[PBE+D3] InGaP2 [P3m1], +1.6% biaxial strain in the (0001) plane, other dimensions held (remark: without LO-TO splitting): top optical phonon = 339 cm-1; vs experiment: unstrained InGaP2 (alloy, F-43m): highest zone-centre phonon 372 cm⁻¹ (infrared transmission)
[DFT (PBE)] As2GaAlN4 [P3m1, trigonal] (remark: without LO-TO splitting): top optical phonon = 810 cm-1
[DFT (r2SCAN)] R8 Si [R-3], -1% biaxial strain in the (0001) plane (remark: without LO-TO splitting): top optical phonon = 490 cm-1; vs experiment: unstrained Si (Fd-3m): highest zone-centre phonon 520 cm⁻¹ (Raman scattering)
[PET-OMat-S (machine-learned potential)] SnGe [P63mc, hexagonal] (remark: without LO-TO splitting): top optical phonon = 220 cm-1
[MACE-MPA-0 (machine-learned potential)] ZrGeSiO6 [P2, monoclinic] (remark: without LO-TO splitting): top optical phonon = 979 cm-1
[PET-OMat-S+D3(BJ) (machine-learned potential)] Sn3S2Se4 [Cm, monoclinic] (remark: without LO-TO splitting): top optical phonon = 295 cm-1
[SevenNet-l3i5 (machine-learned potential)] HfSnSi2O8 [I-4m2, tetragonal] (remark: without LO-TO splitting): top optical phonon = 968 cm-1
[AM05] AgCuCl2 [R3m, rhombohedral] (remark: without LO-TO splitting): top optical phonon = 254 cm-1
[DFT (r2SCAN)] Hg2SeTe [R3m, rhombohedral], in the unit cell of Cd2SeTe (remark: without LO-TO splitting): top optical phonon = 163 cm-1
[DFT (PBEsol)] ZrCoBi [F-43m, cubic] (remark: without LO-TO splitting): top optical phonon = 223 cm-1
[BLYP] wurtzite aluminum antimonide (remark: without LO-TO splitting): top optical phonon = 298 cm-1; vs experiment: AlSb (F-43m): highest zone-centre phonon 319 cm⁻¹ (infrared reststrahlen reflectivity)
[AM05] barium disulfide [C2/c, monoclinic] (remark: without LO-TO splitting): top optical phonon = 462 cm-1; vs experiment: BaS2 (C2/c): highest zone-centre phonon 474 cm⁻¹ (nanostructure, Raman)
[DFT (r2SCAN)] InGaO3 [R3c, rhombohedral], uniaxial strain ∥ [0001]: +3% (remark: without LO-TO splitting): top optical phonon = 643 cm-1
[MACE-MPA-0 (machine-learned potential)] Ta2NbSi6 [C222, orthorhombic] (remark: without LO-TO splitting): top optical phonon = 394 cm-1
[PET-OMat-S+D3(BJ) (machine-learned potential)] half-Heusler zirconium nickel tin (remark: without LO-TO splitting): top optical phonon = 234 cm-1
[PBE+D3(BJ)] InGaN2 [P-4m2] (remark: without LO-TO splitting): top optical phonon = 606 cm-1